Within DFT-r2SCAN, ZnAlSbTe in R3m is found to have a volume of 29.1 Å³ per atom.

Pd₅SiAs in P4/mmm was studied in PBEsol+SOC, where its density of states within about 0.2 eV of the Fermi level equals 0.439 states/eV per atom.

ScRuPtSn in I-4m2 was studied in DFT-PBEsol, where its calculated band gap equals 0.00 eV.

ordered In₀.₆Al₀.₄As in R3m (+4.5% uniaxial strain parallel to [0001]) was studied in GFN1-xTB (tight binding), where its energy relative to the unstrained cell equals 8.830 meV/atom and its uniaxial stress, positive in tension equals 2.770 GPa.

Sn2ZrSe6 in R-3 was studied in r²SCAN+rVV10 (remark: doubtful: it includes the strain energy of another functional's geometry), where its formation energy equals -0.76 eV per atom.

Sc₂PSe in C2/m was studied in PET-MAD-S 1.6 (machine-learned potential), where its highest zone-centre vibration of the computed cell equals 281.2 cm⁻¹.

ordered CdS₀.₅Se₀.₅ in I4₁/amd was studied in HISS, where its calculated band gap equals 1.03 eV.

Within DFT-PBEsol, W2IrNi in Pmmm is found to have a volume of 13.9 Å³ per atom.

Within DFT-r2SCAN, Mg₂ZnO₃ in Immm is found to have a lattice constant a of 2.989 Å, a lattice constant b of 4.221 Å, a lattice constant c of 8.958 Å, a density of 4.760 g/cm³, a mean distance to the nearest neighbour of 2.096 Å and a shortest distance from Mg to its first shell of neighbours of 2.089 Å.

ZnPt₂Si₂ in C2/m was studied in DFT-HSE06, where its elastic Debye temperature equals 336.0 K.

CsRbCaH4 in I4mm was studied in r²SCAN+D4, where its lowest optical phonon at the zone centre (negative if imaginary) equals 54.86 cm⁻¹, its mean electronic relative permittivity equals 2.925, its long-wavelength refractive index (mean over directions) equals 1.710 and its birefringence (extraordinary less ordinary index) equals -0.013.

Pb₄SnS₅ in I4/mmm was studied in DFT-PBEsol, where its formation energy equals -0.54 eV per atom.

Within HISS+SOC, ordered Zr₀.₅Ti₀.₅S₂Br₁.₅Cl₀.₅ in P1 (remark: doubtful: it includes the strain energy of another functional's geometry) is found to have an energy of mixing from Zr2S4Br3Cl and Ti2S4Br3Cl in the P1 structure of 3.409 meV/atom.

SrCdCu4O6 in Pmm2 (+3.6% biaxial strain in the (001) plane) was studied in DFT-PBEsol, where its volume equals 12.8 Å³ per atom.

Sr2MgN6C6O6 in R-3 was studied in DFT-r2SCAN, where its lowest optical phonon at the zone centre (negative if imaginary) equals 107.1 cm⁻¹.

Within PBEsol+DMFT, CoNiAs in P-62m is found to have a largest lasting moment of a d shell in the paramagnet of 0.284 μB, a largest instantaneous moment of a d shell of 1.432 μB and a mass enhancement of the quasiparticles of 1.554.

Within DFT-r2SCAN, ordered Mg₀.₈Cd₀.₂Se in R3m is found to have a volume of 26.8 Å³ per atom.

Within DFT-HSE06, La₂AlTe in Cmcm (using the La₂InTe cell parameters) is found to have a lowest optical phonon at the zone centre (negative if imaginary) of 43.30 cm⁻¹.

Within DFT (LDA), L21 NbCo₂Al is found to have a density of states within about 0.2 eV of the Fermi level of 0.729 states/eV per atom, a mean Fermi velocity of 2.256 10⁵ m/s, a spin polarisation near the Fermi level of 2.96 % and a largest spin moment on one atom of 0.851 μB. When NbCo2Al (Fm-3m) is measured, the ordered moment is 0.67 μB (for Co).

Within DFT-PBEsol, InGa₂N₃ in P3m1 (+1.2% (0001) biaxial strain) is found to have an energy relative to the unstrained cell of 3.375 meV/atom and a mean in-plane stress, positive in tension of 3.983 GPa.

Within BLYP, BaCa2MgSi2O8 in P-3 is found to have a formation energy of -3.13 eV per atom.

Within DFT-PBEsol, lanthanum trialuminide in R3̄m is found to have a volume of 20.7 Å³ per atom.

NaLi₂Se₃S₆ in Imm2 was studied in DFT-PBEsol, where its formation energy equals -0.43 eV per atom.

Ag₂Ga₂GeO₆ in C2/m was studied in B3LYP, where its volume equals 13.1 Å³ per atom.

Ti₆O in P3̄1m (+2% uniaxial strain parallel to [112̄0]) was studied in HISS, where its volume equals 15.1 Å³ per atom. Experimentally, unstrained Ti6O (P-31m) has a volume of 15.43 Å³/atom (diffraction).

Within DFT-r2SCAN, ordered Hf₀.₅Zr₀.₅O₂ in Cmmm (+0.5% (100) biaxial strain) is found to have an energy relative to the unstrained cell of 0.994 meV/atom and a mean in-plane stress, positive in tension of 2.821 GPa.

MgAgO₂ in Cmmm was studied in MACE-MPA-0 (machine-learned potential), where its lowest optical phonon at the zone centre (negative if imaginary) equals 150.2 cm⁻¹.

Within r²SCAN+SOC, L12 AuNi₃ is found to have a density of states within about 0.2 eV of the Fermi level of 1.383 states/eV per atom, a largest spin moment on one atom of 0.667 μB and a largest orbital moment on one atom, in size of 0.039 μB.

Within DFT-HSE06, Mg₂Cd₂Hg₂TeS₅ in C2 (-1.5% uniaxial strain parallel to [010]) is found to have a lowest optical phonon at the zone centre (negative if imaginary) of 24.06 cm⁻¹.

triiron silicide in Fm3̄m ([110] axis strained by -3.6%, remaining dimensions unchanged) was studied in DFT-PBEsol (remark: without LO-TO splitting), where its highest zone-center phonon frequency equals 399 cm⁻¹.

Within r²SCAN+D3(BJ), GaAl4P2N3 in C2 is found to have a mean electronic relative permittivity of 6.597 and a long-wavelength refractive index (mean over directions) of 2.568.

Within DFT-PBEsol, Cu₂HgGeS₂Te₂ in Fmm2 (+1.6% biaxial strain in (010), no Poisson relaxation) is found to have a density of states within about 0.2 eV of the Fermi level of 0.144 states/eV per atom, an energy relative to the unstrained cell of 5.140 meV/atom and a mean in-plane stress, positive in tension of 2.086 GPa.